Calculated properties

At the r²SCAN level, Co3Pt4V2 (C2/m, monoclinic) shows a sizes of spin moments (with spin-orbit coupling, V) of 0.84 μB, a sizes of spin moments (with spin-orbit coupling, Co) of 1.94 μB, a sizes of spin moments (with spin-orbit coupling, Pt) of 0.15 μB and a net spin moment (with spin-orbit coupling) of 4.23 μB per formula unit. According to r2SCAN+rVV10, CdFrGdTe3 (Cmcm, orthorhombic) has a volume of 38.1 Å³ per atom. At the r2SCAN shifted to the HSE06 gap level, O12SbSe4V (P2_1/c, monoclinic) shows a refractive index at long wavelengths of 1.85, an electronic permittivity of 3.41, a refractive index at 589 nm of 1.89, a birefringence at long wavelengths of 0.016, a birefringence at 589 nm of 0.021 and a Abbe number of 26. According to r2SCAN+rVV10, the Mössbauer signal from 189Os nuclei in Cl10K4OOs2 (I4/mmm, tetragonal) has an isomer shift against a source of ¹⁸⁹Ir (Os) of 0.96 mm/s. According to r²SCAN, In6NiSr (P4/mmm, tetragonal) has a quadrupole coupling size (Ni) of 4.39 MHz and a highest NQR line (Ni) of 2.20 MHz. At the r²SCAN level, Ag4Ca5Ge (P4/mmm, tetragonal) shows a colour CIELAB (L*) of 81, a colour CIELAB (a*) of 0.00, a colour CIELAB (b*) of 8 and a colour CIELAB (C*) of 8. At the r²SCAN level, B6La4O15 (C2/c, monoclinic) shows an electron density of states mass of 5.1 m_e, an effective density of conduction states at 300 K of 2.9e+20 per cm³, a distance to the next conduction band of 0.00 eV, a hole mass of 7.3 m_e, a hole density of states mass of 9.2 m_e and an effective density of valence states at 300 K of 7e+20 per cm³. According to r²SCAN, AuBaS3Sc (P2_1/m, monoclinic) has a mean electron effective mass of 0.61 electron masses. According to r²SCAN, Ca3Ir4Ge4 (I-43m) has a formation energy of -0.75 eV per atom. According to r2SCAN+U, HoMoO6Sr2 (P2_1/c, monoclinic) has a bulk over shear modulus of 2.07, a longitudinal sound speed of 6.21 km/s, a transverse sound speed of 3.37 km/s, a mean sound speed of 3.76 km/s, a Debye temperature of 466 K and a minimum lattice thermal conductivity of 1.3 W/(m K). According to r²SCAN, CuO24P6Sb3 (R3, rhombohedral) has an effective density of valence states at 300 K of 9.9e+20 per cm³, a distance to the next valence band of its spin of 0.00 eV and a distance to the valence top of the other spin of 0.08 eV. According to r²SCAN, ZrCo2RuB (P4/mmm) has a bulk modulus of 206 GPa. According to r2SCAN+rVV10, Cl2Hg3Te2 (I2_13, cubic) has an electron density of states mass of 1.4 m_e, an effective density of conduction states at 300 K of 4.4e+19 per cm³, a distance to the next conduction band of 0.00 eV, a hole mass of 2.2 m_e, a hole density of states mass of 8.9 m_e and an effective density of valence states at 300 K of 6.7e+20 per cm³. At the r²SCAN level, RuSeTe (P2_1/c, monoclinic) shows a mean electron effective mass of 0.88 electron masses. At the r²SCAN level, La8Mg2Al (C2/m) (remark: metallic, and in good metals electrons carry most of the heat) shows a bulk over shear modulus of 2.13, a longitudinal sound speed of 3.12 km/s, a transverse sound speed of 1.68 km/s, a mean sound speed of 1.87 km/s, a Debye temperature of 173 K and a minimum lattice thermal conductivity of 0.35 W/(m K). According to r²SCAN, Fe4MnV (P2/c, monoclinic) has a volume of 12.2 Å³ per atom. According to r²SCAN, CaPdSi3Sr (Fmmm, orthorhombic) has a resistivity times mean free path along worst axis of 53.5 ×10⁻¹⁶ Ω m². At the r²SCAN level, CeCuSi (P6_3/mmc, hexagonal) shows a magnetisation of 0.20 T and a spin polarisation at Fermi level of 78 %. Experimentally, it has a saturation moment per atom of 0.4 μB (powder, 4.2 K, magnetization to 35 T extrapolated to zero field). According to r2SCAN+U, BaO8PuV2 (C2/m, monoclinic) has a field gradient Vzz (Ba) of -14.7 ×10²¹ V/m², a field gradient's asymmetry (Ba) of 0.25, a quadrupole coupling size (Ba) of 84.0 MHz, a highest NQR line (Ba) of 42.4 MHz, a field gradient Vzz (V) of 2.51 ×10²¹ V/m² and a field gradient's asymmetry (V) of 0.78. At the r2SCAN+rVV10 level, La3Sb2Se (P-3m1, trigonal) shows an interband ε2 (3 eV) of 9.3 and an interband ε2 (5 eV) of 8.2. At the r²SCAN level, NiSiTe (Pca21) shows an electrons per atom (filled shells, Te 5p) of 4.2 and a band centre from the Fermi level (filled shells, Te 5p) of -3.64 eV. At the r²SCAN level, Cu3Ge4NiSr2 (P-4m2, tetragonal) shows a nearest neighbours (Cu–Ge) of 2.43 Å, a nearest neighbours (Ni–Ge) of 2.43 Å and a nearest neighbours (Sr–Cu) of 3.24 Å. At the r2SCAN+rVV10 level, Na3Sc2Te6Ti (C2/m, monoclinic) shows a band centre from the valence band top (filled shells, Te 5p) of -2.55 eV. According to r²SCAN, Al20Cr2Gd (Fd-3m, cubic) has a shear modulus of 59.4 GPa, a Young's modulus of 147 GPa, a Poisson ratio of 0.24, a density of 3.60 g/cm³, a hydrostatic bulk modulus of 92.3 GPa and a universal anisotropy index of 0.02.